crystal	space group	case	theory	remark	ΔE<sub>f</sub> [eV per atom]	lab value
Sr<sub>2</sub>Ca<sub>3</sub>Bi<sub>2</sub>O<sub>2</sub>	P-4m2	-	MS0	-	-1.82	-
RhNiCuGa	F-43m	-	DFT (r2SCAN)	-	-0.34	-
Zn<sub>5</sub>TeS<sub>2</sub>Se<sub>2</sub>	P1	-	optPBE-vdW	-	-0.73	-
Li<sub>2</sub>PbGeSe<sub>4</sub>	I-42m	-	SevenNet-l3i5 (machine-learned potential)	-	-0.73	-
Sc<sub>2</sub>Bi<sub>2</sub>Sb<sub>2</sub>Te<sub>9</sub>	Cm	two-dimensional crystal, 1-layer	r2SCAN+D3(BJ)	-	-0.55	-
Y7Pd2S2	Imm2	-	hybrid DFT (HSE06)	doubtful: it includes the strain energy of another functional's geometry	-1.15	-
V<sub>9</sub>Te<sub>7</sub>Se	P1	-	DFT (r2SCAN)	doubtful: it includes the strain energy of another functional's geometry	-0.41	-
LaY<sub>3</sub>Lu<sub>4</sub>O<sub>12</sub>	Pm	-	DFT (r2SCAN)	doubtful: it includes the strain energy of another functional's geometry	-3.83	-
β-barium orthotitanate	-	-	r2SCAN+rVV10	doubtful: it includes the strain energy of another functional's geometry	-3.34	formation enthalpy = -2243 kJ/mol
CoPtIr<sub>2</sub>Ge<sub>2</sub>Si<sub>6</sub>	Pm	-	hybrid DFT (HSE06)	-	-0.42	-
YAuIn	P-62m	-	r2SCAN+SOC	doubtful: it includes the strain energy of another functional's geometry	-0.91	-
AgInSnSe<sub>4</sub>	Imma	-	PET-OMAD-S (machine-learned potential)	-	-0.35	-
Cs<sub>2</sub>AgNbS<sub>4</sub>	Fddd	-	DFT (PBEsol)	-	-1.08	-
Ti<sub>3</sub>In	Pmmn	-	r2SCAN+rVV10	doubtful: it includes the strain energy of another functional's geometry	-0.20	-
RuPdGa<sub>2</sub>	P4/mmm	-	DFT-LDA	doubtful: it includes the strain energy of another functional's geometry	-0.51	-
D019 trinickel aluminide	-	-	DFT (PBEsol)	-	-0.44	Ni3Al (L1_2, Pm-3m): formation enthalpy = -36.6 kcal/mol
InAl<sub>2</sub>As<sub>3</sub>	Cmc2<sub>1</sub>	-	SCAN+rVV10	doubtful: it includes the strain energy of another functional's geometry	-0.48	-
La<sub>5</sub>As<sub>4</sub>Bi	I4/mmm	-	PET-OMat-S (machine-learned potential)	-	-1.42	-
Y<sub>3</sub>Cu<sub>4</sub>Zn<sub>2</sub>	C2/m	-	DFT (r2SCAN)	-	-0.30	-
Mg<sub>2</sub>Zn<sub>3</sub>S<sub>4</sub>Se	Cm	-	r2SCAN+D3(BJ)-ATM+SOC	doubtful: it includes the strain energy of another functional's geometry	-1.24	-
Sb4Te3	R-3m	-	r2SCAN+D4	doubtful: it includes the strain energy of another functional's geometry	-0.08	-
CaZnAs	C2/m	-	r2SCAN+rVV10	-	-0.89	-
AgAsS	Pnma	-	DFT (PBEsol)	-	-0.06	-
Hf<sub>3</sub>Se<sub>4</sub>Te<sub>2</sub>	C2/m	-	rVV10	-	-1.10	-
CaMg<sub>8</sub>Rh<sub>4</sub>	I4/mmm	-	DFT (r2SCAN)	-	-0.36	-
YGe<sub>3</sub>	Cmcm	-	hybrid DFT (HSE06)	doubtful: it includes the strain energy of another functional's geometry	-0.48	-
Cd<sub>5</sub>ZnS<sub>5</sub>Te	Cm	-	MS1	doubtful: it includes the strain energy of another functional's geometry	-0.60	-
Ga<sub>4</sub>N<sub>3</sub>P	R3m	-	PET-OMat-S (machine-learned potential)	-	-0.31	-
Ba<sub>4</sub>Pd<sub>4</sub>Li<sub>3</sub>AgZn<sub>4</sub>	R3m	-	PET-OMat-S (machine-learned potential)	-	-0.41	-
Nb<sub>3</sub>W<sub>2</sub>Mo<sub>2</sub>	R-3m	-	r2SCAN+SOC	doubtful: it includes the strain energy of another functional's geometry	-0.08	-
Li3Lu3Se5S	Cm	-	DFT (r2SCAN)	-	-1.94	-
Na<sub>2</sub>LiMoO<sub>3</sub>F<sub>3</sub>	R3	-	hybrid DFT (HSE06)	-	-2.53	-